crystal, space group, case, measured, method, theoretical Eg [eV]
CsScHgBr6, "P312, #149", under 1 GPa pressure, -, HSE, 3.18
D019 WCo3, P63/mmc, -2% biaxial strain in the (0001) plane, -, HSE, 0.00
rhombohedral ZnIn2S4, R3m, "+1.5% biaxial strain in the (0001) plane, other dimensions held", "unstrained ZnIn2S4 (R3m): band gap 2.99 eV (single crystal, 91 K, optical absorption)", DD-RSH-CAM, 1.45
Ge2Zn3O5, "Cm, #8", -, -, r2SCAN0, 4.25